PBEsol predicts that Co3As (space group Pm-3n, #223) (remark: without LO-TO splitting) has a highest optical phonon frequency at Γ of 349 cm^-1. PBEsol+DMFT predicts that Ni6Ge2Si (space group P-62m, #189) has a maximum long-time d-shell magnetic moment in the paramagnetic phase of 0.043 Bohr magnetons, a largest instantaneous d-shell moment m_inst of 0.977 Bohr magnetons and a m*/m_band of 1.263. PBEsol gives MnPd4CuGa2 (space group P4/mmm, #123) (pressurized to 6 GPa) a length of lattice vector a of 4.375 Å, a cell parameter along the c axis of 5.605 Å, a mass density of 10.58 g/cm3, a ⟨d_NN⟩ of 2.597 Å, a minimum first-shell coordination distance d_min of Mn of 2.599 Å and a largest Mn–ligand distance in the first coordination shell of 3.094 Å. HSE06 gives SbAs3Te6 (space group P21/m) (+3.6% biaxial strain in the (001) plane) a computed energy band gap of 0.6 eV. r2SCAN gives BaSr2S3 (space group C2/m, #12) a direction-averaged hole mass m_h (harmonic mean) of 0.590 m0 and a relative energy vs. Immm ordering of -3.493 meV per atom. LMBJ gives KIrF6 (space group R-3m) a total magnetic moment per atom of 0.2 μ_B/atom. r2SCAN predicts that In2AlPAs2 (space group P3m1, #156) (pressurized to 3 GPa) has a volume per atom of 25 Å^3/atom. PBEsol predicts that L12 CrPt3 has a total magnetic moment per atom of 0.7 μ_B/atom. In experiments on CrPt3 (Pm-3m), the saturation moment per atom is 0.545 μB (Cu3Au type, 0 K, ordered state). r2SCAN gives BaSrNH (space group P6_3mc, #186) (using the BaCaNH cell parameters) a 50th-percentile optical transition energy of 4.800 eV. PBEsol gives Fe2Co3Pd4 (space group C2/m, #12) a total magnetic moment per atom of 1.4 μ_B/atom. HSE06+D3 predicts that tin(IV) selenide (space group R-3m, #166) (+3% strain along [11-20], no Poisson relaxation) has a computed lowest direct bandgap of 1.412 eV, an energy relative to the unstrained structure of 7.382 meV per atom and a uniaxial stress (tension positive) of 2.827 GPa. Experiment gives unstrained SnSe2 (P-3m1) a smallest direct gap of 1.62 eV (optical measurement). HSE06 gives mawsonite (Cu6Fe2SnS8) (-1.5% isotropic strain within the (001) plane) (remark: not the ground state) a largest local spin magnetic moment μ_spin of 3.563 Bohr magnetons.